Simulation summary

| Crystal | Symmetry | Method | Atomic volume [Å³/atom] | experiment |
|---|---|---|---|---|
| LiNiIrF₆ | P4₂nm, #102 | r²SCAN+U | 11.2 | - |
| lithium propanoate | P2₁/c, #14 | r²SCAN+rVV10 | 8.8 | volume 9.30 Å³/atom (100 K, diffraction) |
| Sr₂Ni₃Sn₅ | Ibam, #72 | r2SCAN | 22.2 | - |
| Sr₁₃Y₆F₄₃ | R3, #146 | r2SCAN | 14.2 | - |